Compound  Symmetry  System  Functional  Remark  Result  experimental value
gold lithium iodide AuLiI₂  R3m  -  DFT (PBEsol)  -  enthalpy of formation -0.70 eV/atom  -
Sn₄S₅Se₃  Cm  Cm chemical order, 54% hetero-pairs  r2SCAN meta-GGA  -  theoretical electronic band gap 0.93 eV  SnS1.25Se0.75 (alloy, P-3m1): optical gap = 1.71 eV (300 K, piezoreflectance)
CdTeMoO₆  -  sheet, uniaxial strain of +3% in the sheet plane, transverse to the shortest primitive vector, no Poisson relaxation  DFT-LDA  -  ionisation energy 8.16 eV  -
cubic diamond (C)  -  -  r2SCAN+rVV10  -  theoretical electronic band gap 4.31 eV  band gap = 5.6 eV (diamond)
scandium indium aluminum nitride Sc₂In₂AlN₅  C2/m  [010] axis strained uniaxially by +1.5%  DFT (PBEsol)  -  electron effective mass 0.53 m₀  -
MoCrGe₂S₂  P2/m  (001)-plane biaxial strain: -1.5%  DFT (PBEsol)  -  electronic DOS in a window of about ±0.4 eV centered on the Fermi energy 0.609 states/eV per atom; largest on-site spin moment 1.299 μB; E_strained − E_unstrained 3.023 meV/atom; average of the two in-plane principal stresses (tension taken as positive) -1.989 GPa  -
manganese cadmium telluride MnCdTe₂  P3̄m1  -  PET-OMat-S (machine-learned potential)  -  enthalpy of formation -0.18 eV/atom  -
cubic perovskite CsMgF₃  -  [111] axis strained uniaxially by -1.5%  DFT (PBE)  -  mean atomic volume 15.3 Å^3/atom  -
PbSi₆C₇  R3m  -  MACE-MPA-0 (machine-learned potential)  without LO-TO splitting  highest optical phonon frequency at Γ 846 cm⁻¹  -
Ru2GeSi  P21  -  MACE-MPA-0 (machine-learned potential)  -  mean atomic volume 13.9 Å^3/atom  -
strontium manganese vanadium oxide Sr₂MnVO₆  P4/mmm  -  PET-OMat-S (machine-learned potential)  without LO-TO splitting  highest optical phonon frequency at Γ 573 cm⁻¹  -
tin platinum selenide SnPtSe₄  -  sheet  RPBE  -  ionisation energy 5.36 eV  -
ScIn2BN4  Pm  -  HSE06 hybrid DFT  -  theoretical min. direct gap 1.887 eV  -
indium aluminum phosphide In₄AlP₅  R3m  -  PET-OMAD-S (machine-learned potential)  -  elastic constant C44 28.59 GPa  -
hafnium tungsten titanium oxide HfWTi₂O₈  C222  (001)-plane biaxial strain: +3%  r2SCAN meta-GGA  -  electronic DOS in a window of about ±0.4 eV centered on the Fermi energy 0.325 states/eV per atom; degree of spin polarisation around EF 89.57 %; largest on-site spin moment 0.861 μB  -
LaZn2  Imma  -  DFT (PBEsol)  -  electronic DOS in a window of about ±0.2 eV centered on the Fermi energy 0.793 states/eV per atom  -